Simulation summary

[r²SCAN] MnP-type platinum silicide, (0 0 1)-oriented surface, d_slab = 8.9 Å: work function φ = 4.9 eV [experiment: PtSi (Pnma): work function = 5.4 eV (approximate mid-value of reported values)]
[BLYP] monoclinic trinickel tetraselenide, (0 0 1)-oriented surface, d_slab = 15.8 Å (remark: doubtful: it includes the strain energy of another functional's geometry): surface energy γ = 0.7 J/m²
[PBE+U+D3(BJ)] ordered CuIn0.5Al0.5O2 (P-3m1, no. 164), (11-20)-oriented surface, d_slab = 7.8 Å (remark: doubtful: it includes the strain energy of another functional's geometry): surface energy γ = 1.2 J/m²
[GFN1-xTB (tight binding)] NbWS4 (P-6m2), neutral S vacancy (next to 3 W), 24-atom cell: DOS within ~0.4 eV of E_F = 0.522 states/eV per atom
[r²SCAN] ordered Si0.75Ge0.25 (P-4m2, no. 115): Θ_D (elastic) = 549.4 K
[rVV10] Ge2PbSe4Sn (Pm, no. 6): mean bond length at the Sn site for 3-fold coordination = 2.803 Å, mean bond length at the Pb site for 3-fold coordination = 2.927 Å
[r²SCAN] Bi2InTl (Pmma, no. 51), (1 0 0)-oriented surface, d_slab = 9.7 Å (remark: doubtful): DOS within ~0.2 eV of E_F = 0.368 states/eV per atom
[optB88-vdW] ordered Ti0.5Zr0.5Sn0.5Si0.5O4 (P-1, no. 2): formation energy = -2.8 eV atom⁻¹
[LDA] AlPt, film with its surfaces parallel to the (110) planes, approx. thickness 13 Å, Mn instead of the outermost Al: net magnetization = 0.7 μ_B/atom
[PET-MAD-S 1.6 (machine-learned potential)] wurtzite aluminium phosphide: V/N = 21 Å³ per atom
[GGA-PBE] Ti2SiGe (C2/m): lattice parameter a = 4.448 Å, b-axis length = 3.681 Å, c-axis lattice parameter = 7.585 Å, density = 5.276 g/cm³, average distance from each atom to its closest neighbor = 2.615 Å, conventional-cell β = 95.27 deg
[LDA] Al4Co2IrNi (Pmmm, no. 47), Cu_Co center (site 1 of 2), 12.5% Cu-doped: DOS within ~0.4 eV of E_F = 0.449 states/eV per atom, M_tot per cell = 0.001 μB, largest atomic spin magnetic moment = 0.001 μB
[GGA-PBEsol] ordered Hf0.25Zr0.75S0.5SeTe0.5, 2D form: mixing energy relative to isostructural Hf2SSe2Te and Zr2SSe2Te sheets = -0.224 meV/atom
[GGA-PBE] Ni3Ga4 (C2/m): V/N = 15 Å³ per atom [experiment: Ni3Ga4 (Ia-3d): volume = 13.27 Å³/atom (diffraction)]
[AM05] CGeSi3 (Cm, no. 8) (remark: doubtful: it includes the strain energy of another functional's geometry): formation energy referenced to the Cm phases of Ge2Si3 and C2Si3 = -2.985 meV/atom
[GGA-PBE] Mg2ZnO3 (Immm), (010) surface, 4.3 Å film: average distance from each atom to its closest neighbor = 2.122 Å, film thickness (nucleus to nucleus) = 2.300 Å, minimum nearest-neighbour distance = 2.110 Å